First-principles data

Crystal & Symmetry & Case & Functional & Remark & Result & lab value \\
\hline
Zr2CrAg & No. 123 & biaxially strained by +2% in the (001) plane & DFT-PBEsol & doubtful & energy relative to the unstrained cell 4.648 meV/atom & - \\
α-krypton difluoride & - & - & optB88-vdW & - & calculated smallest direct gap 3.164 eV & - \\
Ni5PdIn9 & No. 157 & - & PET-OMat-S (machine-learned potential) & - & volume 18.6 Å³/atom & - \\
MnFe & No. 65 & biaxially strained by +1.2% in the (010) plane & DFT (r2SCAN) & doubtful: it relaxed to a cell whose proportions differ from the given one's by over 8% & density of states within about 0.2 eV of the Fermi level 0.717 states/eV per atom; spin polarisation near the Fermi level -56.83 %; largest spin moment on one atom 3.669 μB; energy relative to the unstrained cell 10.47 meV/atom; mean in-plane stress, positive in tension -2.722 GPa & - \\
MnCo3Te2Se2 & Cmm2 & - & DFT-PBEsol & - & density 7.084 g/cm³; mean distance to the nearest neighbour 2.316 Å; lattice constant a 7.408 Å; lattice constant b 7.682 Å; lattice constant c 5.312 Å; mean distance from the Co site to its 6 nearest neighbours 2.457 Å & - \\
zinc metasilicate ilmenite & - & - & hybrid DFT (HSE06) & - & volume 9.0 Å³/atom & ZnSiO3 (C2/c): volume 11.05 Å³/atom (diffraction) \\
Zn2Cd2SSe3 & No. 113 & keeping the Mg2Zn2SSe3 lattice & WC & - & calculated smallest direct gap 0.910 eV & - \\
sodium oxide & No. 194 & - & RPA@r²SCAN & - & energy relative to the R-3m structure 87.49 meV/atom & - \\
SiGe5 & No. 11 & - & DFT (r2SCAN) & - & mean electron mass 0.11 m_e & - \\
xenon & No. 229 & 2 GPa & optB86b-vdW & doubtful & hole mass (harmonic mean over directions) 0.936 m_e & - \\
NaCa2Ga4 & No. 71 & (100) biaxial strain, ε_∥ = -2.25%, ε_⊥ = 0 & MACE-MPA-0 (machine-learned potential) & doubtful: it relaxed to a cell whose proportions differ from the given one's by over 8% & energy relative to the unstrained cell 7.132 meV/atom; mean in-plane stress, positive in tension -2.326 GPa & - \\
YLu2Au3 & No. 123 & - & WC+SOC & - & density of states within about 0.2 eV of the Fermi level 0.513 states/eV per atom & - \\
C4H10N4Se2 & P-1 & at 4 GPa & r²SCAN+D3(BJ)-ATM & - & calculated band gap 2.96 eV & - \\
Hg2MgTe3 & I4/mmm & - & DFT (r2SCAN) & - & calculated band gap 0.00 eV & - \\
La5As4Bi & No. 139 & - & SevenNet-0 (machine-learned potential) & - & energy of formation -1.43 eV/atom & - \\
MoAu5 & No. 189 & biaxially strained by +2% in the (0001) plane & PBEsol+DMFT & - & largest lasting moment of a d shell in the paramagnet 1.234 μB; largest instantaneous moment of a d shell 2.250 μB; mass enhancement of the quasiparticles 1.970 & - \\
W3As4 & No. 139 & - & DFT (r2SCAN) & - & density of states within about 0.2 eV of the Fermi level 0.522 states/eV per atom & - \\
TaReTe4 & No. 51 & - & DFT (LDA) & - & hole mass (harmonic mean over directions) 1.181 m_e; energy relative to the Pmmn order 3.814 meV/atom & - \\
IrCoPb2 & No. 123 & - & hybrid DFT (HSE06) & - & calculated band gap 0.00 eV & - \\
CoIr3Ge2 & No. 187 & 4 GPa & DFT-PBEsol & - & volume 13.4 Å³/atom & - \\
Ba3ZrTi2O9 & Cmmm & at 6 GPa & DFT (r2SCAN) & - & mean electron mass 0.66 m_e & - \\
MoCoIrGe & No. 216 & - & DFT (LDA) & - & calculated band gap 0.00 eV & - \\
MgMnSe2 & No. 115 & biaxially strained by +2% in the (001) plane & hybrid DFT (HSE06) & - & mean electron mass 0.17 m_e & - \\
BiCrCl6 & No. 5 & - & rVV10 & doubtful & hole mass (harmonic mean over directions) 3.403 m_e & - \\
CaPt3Si2 & P6/mmm & on the lattice of CaNi3Si2 & SevenNet-l3i5 (machine-learned potential) & - & elastic constant C44 95.86 GPa; Poisson's ratio (Hill average) 0.357; longitudinal speed of sound in a polycrystal 6.035 km/s; transverse speed of sound in a polycrystal 2.844 km/s; elastic Debye temperature 395.0 K & - \\
NaSrGeNbO6 & No. 216 & - & MACE-MPA-0 (machine-learned potential) & - & bulk modulus 173 GPa & - \\
PtNi3S6 & R3 & - & r²SCAN+rVV10 & - & density of states within about 0.4 eV of the Fermi level 0.557 states/eV per atom & - \\
Hf2ZrNi4Ge2Si2 & No. 71 & - & PET-OMat-S (machine-learned potential) & - & lowest optical phonon at the zone centre (negative if imaginary) 82.66 cm⁻¹ & - \\
Cs2KRbMg2Cd2Sb4 & Fmm2 & +2.4% uniaxial strain along [100] & DFT-PBEsol & - & volume 34.4 Å³/atom & - \\
PtPdNi3 & No. 44 & - & EAM (force field) & - & volume 12.4 Å³/atom & - \\
Sb4SSe5 & No. 12 & biaxially strained by -2.4% in the (001) plane & TPSS & - & density of states within about 0.2 eV of the Fermi level 0.176 states/eV per atom & - \\
Sc5P4Se & Immm & - & DFT (LDA) & - & density of states within about 0.2 eV of the Fermi level 0.190 states/eV per atom & - \\